We ran r2SCAN on InIr2Mg2Sc5 (P4/mbm) and found that its zz component of the Mg electric-field-gradient tensor in its principal axis system is 0.72 ×10²¹ V/m², its asymmetry parameter of the electric field gradient at Mg is 0.77, its magnitude of e²qQ/h at the Mg site is 3.46 MHz, its highest-frequency Mg NQR line is 0.951 MHz, its zz component of the In electric-field-gradient tensor in its principal axis system is 7.55 ×10²¹ V/m² and its asymmetry parameter of the electric field gradient at In is 0.00.

We ran r2SCAN+rVV10 on HgSn2Bi2 (C2/m) and found that its zz component of the Sn electric-field-gradient tensor in its principal axis system is -6.58 ×10²¹ V/m², its asymmetry parameter of the electric field gradient at Sn is 0.07, its zz component of the Bi electric-field-gradient tensor in its principal axis system is -20.2 ×10²¹ V/m², its asymmetry parameter of the electric field gradient at Bi is 0.13, its magnitude of e²qQ/h at the Bi site is 206 MHz and its highest-frequency Bi NQR line is 34.2 MHz.

When Au2V3Ti3 (R32) is calculated with r2SCAN, the zz component of the Ti electric-field-gradient tensor in its principal axis system is 2.39 ×10²¹ V/m², the asymmetry parameter of the electric field gradient at Ti is 0.24, the magnitude of e²qQ/h at the Ti site is 14.3 MHz, the highest-frequency Ti NQR line is 3.04 MHz, the zz component of the V electric-field-gradient tensor in its principal axis system is 3.63 ×10²¹ V/m² and the asymmetry parameter of the electric field gradient at V is 0.09.

When ZnS2O6F2 (P-3) is calculated with r2SCAN+rVV10, the zz component of the F electric-field-gradient tensor in its principal axis system is 24.6 ×10²¹ V/m² and the asymmetry parameter of the electric field gradient at F is 0.00.

When Rb2BO3 (P63/mmc) is calculated with r2SCAN, the zz component of the B electric-field-gradient tensor in its principal axis system is 2.67 ×10²¹ V/m², the asymmetry parameter of the electric field gradient at B is 0.00, the magnitude of e²qQ/h at the B site is 2.62 MHz, the highest-frequency B NQR line is 1.31 MHz, the zz component of the O electric-field-gradient tensor in its principal axis system is 5.64 ×10²¹ V/m² and the asymmetry parameter of the electric field gradient at O is 0.76.

When Ir2Ta4N (Fd-3m) is calculated with r2SCAN, the zz component of the N electric-field-gradient tensor in its principal axis system is 0.62 ×10²¹ V/m², the asymmetry parameter of the electric field gradient at N is 0.00, the magnitude of e²qQ/h at the N site is 0.306 MHz and the highest-frequency N NQR line is 0.230 MHz.

When AuYBaSe3 (P21/m) is calculated with r2SCAN+rVV10, the zz component of the Ba electric-field-gradient tensor in its principal axis system is 3.67 ×10²¹ V/m², the asymmetry parameter of the electric field gradient at Ba is 0.15, the magnitude of e²qQ/h at the Ba site is 20.9 MHz, the highest-frequency Ba NQR line is 10.5 MHz, the zz component of the Y electric-field-gradient tensor in its principal axis system is -2.35 ×10²¹ V/m² and the asymmetry parameter of the electric field gradient at Y is 0.91.

When CsNa5Te3 (Cmcm) is calculated with r2SCAN+rVV10, the zz component of the Cs electric-field-gradient tensor in its principal axis system is 4.61 ×10²¹ V/m², the asymmetry parameter of the electric field gradient at Cs is 0.40, the magnitude of e²qQ/h at the Cs site is 0.382 MHz and the highest-frequency Cs NQR line is 0.081 MHz.

We ran r2SCAN+U on CrK2H2F8 (P21/c) and found that its zz component of the K electric-field-gradient tensor in its principal axis system is -0.91 ×10²¹ V/m², its asymmetry parameter of the electric field gradient at K is 0.49, its magnitude of e²qQ/h at the K site is 1.33 MHz, its highest-frequency K NQR line is 0.692 MHz, its zz component of the Cr electric-field-gradient tensor in its principal axis system is -7.56 ×10²¹ V/m² and its asymmetry parameter of the electric field gradient at Cr is 0.09.

We ran r2SCAN on Al5Ir2Y (Immm) and found that its zz component of the Y electric-field-gradient tensor in its principal axis system is 12.6 ×10²¹ V/m² and its asymmetry parameter of the electric field gradient at Y is 0.33.

When Au2PtRh (P4mm) is calculated with r2SCAN, the zz component of the Rh electric-field-gradient tensor in its principal axis system is -4.25 ×10²¹ V/m² and the asymmetry parameter of the electric field gradient at Rh is 0.00.

When In2Pd6B (P4/mmm) is calculated with r2SCAN, the zz component of the In electric-field-gradient tensor in its principal axis system is 0.69 ×10²¹ V/m², the asymmetry parameter of the electric field gradient at In is 0.00, the magnitude of e²qQ/h at the In site is 12.9 MHz, the highest-frequency In NQR line is 2.15 MHz, the zz component of the B electric-field-gradient tensor in its principal axis system is -0.28 ×10²¹ V/m² and the asymmetry parameter of the electric field gradient at B is 0.00.

When Bi2GaIn7 (C2/c) is calculated with r2SCAN+rVV10, the zz component of the Ga electric-field-gradient tensor in its principal axis system is -1.44 ×10²¹ V/m², the asymmetry parameter of the electric field gradient at Ga is 0.00, the magnitude of e²qQ/h at the Ga site is 5.95 MHz, the highest-frequency Ga NQR line is 2.98 MHz, the zz component of the Bi electric-field-gradient tensor in its principal axis system is -14.4 ×10²¹ V/m² and the asymmetry parameter of the electric field gradient at Bi is 0.84.

When MnFr2Cl4 (I4/mmm) is calculated with r2SCAN+U+rVV10, the zz component of the Fr electric-field-gradient tensor in its principal axis system is 0.50 ×10²¹ V/m², the asymmetry parameter of the electric field gradient at Fr is 0.00, the zz component of the Mn electric-field-gradient tensor in its principal axis system is -2.57 ×10²¹ V/m², the asymmetry parameter of the electric field gradient at Mn is 0.00, the magnitude of e²qQ/h at the Mn site is 20.5 MHz and the highest-frequency Mn NQR line is 6.15 MHz.

In experiments on BN (P63/mmc), the quadrupole coupling is 2.922 MHz (for B, for ¹¹B, at room temperature, by nuclear quadrupole resonance, on a flake about 30 nm thick). When wurtzite BN is calculated with r2SCAN, the zz component of the B electric-field-gradient tensor in its principal axis system is 0.078 ×10²¹ V/m², the asymmetry parameter of the electric field gradient at B is 0.00, the magnitude of e²qQ/h at the B site is 0.077 MHz, the highest-frequency B NQR line is 0.038 MHz, the zz component of the N electric-field-gradient tensor in its principal axis system is 0.45 ×10²¹ V/m² and the asymmetry parameter of the electric field gradient at N is 0.00.

When AlPdY (Pbcm) is calculated with r2SCAN, the zz component of the Y electric-field-gradient tensor in its principal axis system is -2.99 ×10²¹ V/m², the asymmetry parameter of the electric field gradient at Y is 0.20, the zz component of the Pd electric-field-gradient tensor in its principal axis system is -6.22 ×10²¹ V/m², the asymmetry parameter of the electric field gradient at Pd is 0.88, the magnitude of e²qQ/h at the Pd site is 99.2 MHz and the highest-frequency Pd NQR line is 26.8 MHz.